WPtCd [P4/nmm]
functional: DFT (r2SCAN)
calculated band gap: 0.00 eV

Mg2ZnIn2Se6 [P1]
functional: GW (G0W0@HSE06)
calculated band gap: 2.49 eV

Pt2CoAl3 [P4/mmm], -1.5% uniaxial strain along [110]
functional: HISS
calculated band gap: 0.00 eV

Mg2C3 [C2/m], +1.5% equibiaxial strain in (100)
functional: hybrid DFT (HSE06)
calculated band gap: 2.01 eV

BaSe2 [I4/mcm]
functional: WC
calculated band gap: 0.68 eV

AuBr3 [P-1]
functional: DFT-LDA
calculated band gap: 0.26 eV

In5AgTe8 [P-42m]
functional: hybrid DFT (HSE06)
calculated band gap: 1.10 eV
measured: band gap 1.11 eV (optical)

GaRhFeZr [F-43m], (001) biaxial strain, ε∥ = +1.5%, ε⊥ = 0
functional: hybrid DFT (HSE06)
remark: doubtful
calculated band gap: 0.78 eV

Al3GaP3Sb [Cm]
functional: hybrid DFT (HSE06)
calculated band gap: 1.02 eV

ZnPbTe2 [P-4m2], using the HgZnTe2 cell parameters
functional: hybrid DFT (HSE06)
calculated band gap: 0.52 eV

GaScN2 [Cm]
functional: DFT (r2SCAN)
calculated band gap: 2.30 eV

V5In [Cmmm]
functional: DFT-LDA
calculated band gap: 0.00 eV